r2SCANh gives AgScS2 [Pnma] a computed minimum vertical gap between the valence and conduction bands of 2.46 eV, a computed band-gap energy (incl. SOC) of 2.23 eV, a density of 4.51 g/cc and an energy relative to the most stable decomposition products of 19 meV/atom. HSE06 gives W3Mg2O8 [Cm, #8] a computed minimum vertical gap between the valence and conduction bands of 2.21 eV and a computed band-gap energy (incl. SOC) of 2.10 eV. r2SCAN+rVV10 gives MgO [Fm-3m] a computed minimum vertical gap between the valence and conduction bands of 5.75 eV. As measured, it has a band gap of 7.8 eV (direct). HSE06 predicts that ordered LaGa0.5Al0.5O3 [P2_1/c, #14] has a computed minimum vertical gap between the valence and conduction bands of 5.80 eV, a computed band-gap energy (incl. SOC) of 5.76 eV, a density of 6.92 g/cc and an energy relative to the most stable decomposition products of 14 meV/atom. HSE06 predicts that Sc2MnSe2S2 [Cm, #8] has a computed minimum vertical gap between the valence and conduction bands of 1.81 eV, a density of 4.00 g/cc and an energy relative to the most stable decomposition products of 35 meV/atom. HSE06+D3 gives ordered In0.5Ga0.5Se [R3m, #160] a computed minimum vertical gap between the valence and conduction bands of 1.25 eV, a density of 5.50 g/cc and an energy relative to the most stable decomposition products of 30 meV/atom. HSE06 predicts that VReS4 [Pbcm] has a computed minimum vertical gap between the valence and conduction bands of 1.55 eV and a computed band-gap energy (incl. SOC) of 1.18 eV. HSE06 gives ordered Mg0.5Hg0.125Cd0.25Zn0.125Sb2 [P1, #1] a computed minimum vertical gap between the valence and conduction bands of 0.83 eV. r2SCAN+rVV10 predicts that palladium phosphide sulfide (PdPS) [Pbcn, #60] has a computed minimum vertical gap between the valence and conduction bands of 1.21 eV. In experiments on PdPS (Pbcn), the band gap is 1.45 eV. HSEsol gives Ag2CdGeS4 [Pmn21] a computed minimum vertical gap between the valence and conduction bands of 1.71 eV, a density of 4.92 g/cc and an energy relative to the most stable decomposition products of -12 meV/atom. When Ag2CdGeS4 (Pmn21) is measured, the density is 4.8334 g/cm³ (orthorhombic, Pmn2_1, X-ray density). When Ag2CdGeS4 (Pna21) is measured, the band gap is 2.32 eV (UV/vis/NIR diffuse reflectance). HSE06 predicts that Ga2ZnGeN4 [Pmn2_1, #31] has a computed minimum vertical gap between the valence and conduction bands of 3.23 eV. In experiments on Ga2ZnGeN4 (alloy, P63mc), the band gap is 3.02 eV. HSE06 gives LaSb3Te6 [R3m, #160] a computed minimum vertical gap between the valence and conduction bands of 0.56 eV. HSE06 gives wurtzite GeSi [P63mc] a computed minimum vertical gap between the valence and conduction bands of 1.06 eV, a computed band-gap energy (incl. SOC) of 0.90 eV, a density of 3.91 g/cc and an energy relative to the most stable decomposition products of 32 meV/atom. Experimentally, Si0.5Ge0.5 (alloy, amorphous) has an optical gap of 1.45 eV (film, hydrogenated a-Si,Ge:H, about 50 at.% Ge, glow discharge, Tauc plot). HSE06 gives AlS3O9Cl3 [P-3, #147] a computed minimum vertical gap between the valence and conduction bands of 6.30 eV. HSE06 gives Ag6MoSiO8 [I41/amd] a computed minimum vertical gap between the valence and conduction bands of 0.70 eV. HSE06 predicts that Al4Li4Na12GeTe12 [I23, #197] has a computed minimum vertical gap between the valence and conduction bands of 2.45 eV, a density of 3.49 g/cc and an energy relative to the most stable decomposition products of 75 meV/atom. HSE06 gives KLa2Ga3GeAs4O2 [P21/m] a computed minimum vertical gap between the valence and conduction bands of 0.79 eV, a density of 5.22 g/cc and an energy relative to the most stable decomposition products of 5 meV/atom. HSE06+D3 predicts that SnNaRbSbBr [R3m, #160] has a computed minimum vertical gap between the valence and conduction bands of 1.76 eV and a density of 4.44 g/cc. HSE06 predicts that GaHg3CuTe5 [C222_1, #20] has a computed minimum vertical gap between the valence and conduction bands of 0.44 eV. HSE06 gives CuPrRaS3 [Cmcm, #63] (remark: 4f levels left out) a computed minimum vertical gap between the valence and conduction bands of 2.34 eV. r2SCANh predicts that ZB indium phosphide has a computed minimum vertical gap between the valence and conduction bands of 1.52 eV and a density of 4.73 g/cc. Experiment gives it a band gap of 1.34 eV (zincblende, 300 K, direct) and a density of 4.79 g/cm³ (300 K). HSE06 gives Li6C3Br2 [I4/mmm, #139] a computed minimum vertical gap between the valence and conduction bands of 2.66 eV, a density of 2.35 g/cc and an energy relative to the most stable decomposition products of 73 meV/atom. HSE06 gives Ta13RhO34 [P1, #1] a computed minimum vertical gap between the valence and conduction bands of 3.46 eV. HSE06 gives HgTe5 [P3221] a computed minimum vertical gap between the valence and conduction bands of 1.31 eV. r2SCAN+rVV10 gives scandium antimonide (ScSb) [F-43m, #216] a computed minimum vertical gap between the valence and conduction bands of 1.66 eV. HSE06 predicts that Li4UO5 [I4/m] has a computed minimum vertical gap between the valence and conduction bands of 4.11 eV. HSE06 predicts that HgLiNaGeSe4 [I-4, #82] has a computed minimum vertical gap between the valence and conduction bands of 2.31 eV and a computed band-gap energy (incl. SOC) of 2.24 eV. HSE06 gives calcium peroxide (CaO2) [Pa-3, #205] a computed minimum vertical gap between the valence and conduction bands of 5.83 eV, a density of 3.01 g/cc and an energy relative to the most stable decomposition products of 58 meV/atom. Experimentally, CaO2 (I4/mmm) has a density of 3.23 g/cm³. HSE06 predicts that As2Te2S [R-3m] has a computed minimum vertical gap between the valence and conduction bands of 1.11 eV. HSE06 gives trifluoramine oxide (NOF3) [R3m, #160] a computed minimum vertical gap between the valence and conduction bands of 7.97 eV. r²SCAN predicts that rhombohedral gallium fluoride (ISPIN = 1) has a computed minimum vertical gap between the valence and conduction bands of 6.12 eV. Experimentally, GaF3 (rhombohedral, R-3c) has a band gap of 9.6 eV. r²SCAN predicts that ScBa3N3 [Cmce, #64] has a computed minimum vertical gap between the valence and conduction bands of 1.42 eV.